| Compound | Symmetry | System | Theory | Result | experimental value |
|---|---|---|---|---|---|
| CsPo | Pbam, No. 55 | - | DFT-PBEsol | transverse speed of sound in a polycrystal 1.141 km/s; elastic Debye temperature 106.3 K | - |
| C18H12Br4 | P-1, No. 2 | - | LC-ωPBE | calculated band gap 6.51 eV | - |
| rock-salt tin monoselenide | Fm-3m, No. 225 | biaxially strained by +0.75% in the (111) plane | DFT-HSE06 | volume 27.2 Å³/atom | unstrained SnSe (Fm-3m): volume 27.27 Å³/atom (diffraction) |
| SrCaCo2In8 | Pmm2 | - | DFT-PBEsol | density of states within about 0.4 eV of the Fermi level 0.413 states/eV per atom | - |
| RuLaBa2O6 | R-3, No. 148 | uniaxially strained by +1% along [0001] | DFT-PBEsol | largest spin moment on one atom 1.500 μB; energy relative to the unstrained cell 0.442 meV/atom; uniaxial stress, positive in tension 0.965 GPa | unstrained RuLaBa2O6 (P-1): ordered moment 1.96 μB (powder, for Ru, neutron diffraction) |
| Sb2O2Se | Immm, No. 71 | P = 1 GPa | DFT-r2SCAN | lattice constant a 3.823 Å; lattice constant b 4.118 Å; lattice constant c 13.01 Å; density 5.746 g/cm³; mean distance to the nearest neighbour 2.365 Å; shortest distance from Se to its first shell of neighbours 2.859 Å | - |
| tetragonal Nb5Ge3 | - | - | r2SCAN+D3(BJ)-ATM | density of states within about 0.4 eV of the Fermi level 0.414 states/eV per atom | - |
| Ni5Pd4PtFe2 | Pm, No. 6 | biaxially strained by +0.75% in the (001) plane | EAM (force field) | volume 12.8 Å³/atom | - |
| sodium chromium disulfide (NaCrS2) | P-3m1, No. 164 | in the unit cell of NaCrSe2 | DFT-PBEsol | mean distance to the nearest neighbour 2.617 Å; mean distance from the S site to its 3 nearest neighbours 2.474 Å | - |
| In3Y4BN8 | P3m1 | - | HLE17 | mean electron mass 0.11 m_e | - |
| AlY3Mg2 | P-3m1, No. 164 | - | DFT-PBEsol | lowest optical phonon at the zone centre (negative if imaginary) 93.75 cm⁻¹ | - |
| MnLi2TeO6 | R3, No. 146 | up-up-down spin configuration | DFT-r2SCAN | largest spin moment on one atom 2.784 μB; energy relative to the parallel start 3.364 meV per Mn atom | - |
| ErTiSi | P4/nmm | +2.4% biaxial strain in the (110) plane | DFT-PBEsol | strain normal to the (110) plane -1.113 % | - |
| CrLiSe2 | R-3m, No. 166 | - | DFT-r2SCAN | volume 18.5 Å³/atom | - |
| ordered Cd0.25Hg0.25Zn0.5Te | Cm, No. 8 | biaxially strained by -1% in the (001) plane | Stillinger-Weber (force field) | energy relative to the unstrained cell 1.407 meV/atom; mean in-plane stress, positive in tension -0.730 GPa | - |
| In2GeTe4 | I-4m2, No. 119 | in the unit cell of Bi2GeTe4 | DFT-r2SCAN | density of states within about 0.2 eV of the Fermi level 0.546 states/eV per atom | - |
| Ni3In2 | P-3m1 | - | PBEsol+DMFT | largest lasting moment of a d shell in the paramagnet 0.356 μB; largest instantaneous moment of a d shell 1.033 μB; mass enhancement of the quasiparticles 1.738 | - |
| Co7Pd2 | P-31m | - | EAM (force field) | lowest optical phonon at the zone centre (negative if imaginary) 91.80 cm⁻¹ | - |
| FeNi | Pm-3m, No. 221 | - | DFT-PBEsol | density 8.541 g/cm³; mean distance to the nearest neighbour 2.437 Å; lattice constant a 2.813 Å; mean distance from the Ni site to its 8 nearest neighbours 2.437 Å | FeNi (tetrataenite, P4/mmm): density 8.28 g/cm³ |
| Sn3CuAgAu7 | Imm2, No. 44 | - | DFT (LDA) | density of states within about 0.4 eV of the Fermi level 0.308 states/eV per atom | - |
| Rb2SiH5F | I4mm | - | DFT (LDA) | hole mass (harmonic mean over directions) 1.175 m_e | - |
| BaCaSr2Zn2Bi4 | Cm | - | DFT-PBEsol | volume 32.7 Å³/atom | - |
| C6H10Cl4N4Sn | P-1, No. 2 | P = 4 GPa | HSE06+D3 | volume 11.3 Å³/atom | - |
| tetragonal IrTi | - | [001]–[100] shear strain: +5.4% | HSE12s+SOC | density of states within about 0.2 eV of the Fermi level 0.597 states/eV per atom; mean Fermi velocity 5.517 10⁵ m/s; energy relative to the unstrained cell 10.93 meV/atom; shear stress 4.720 GPa | - |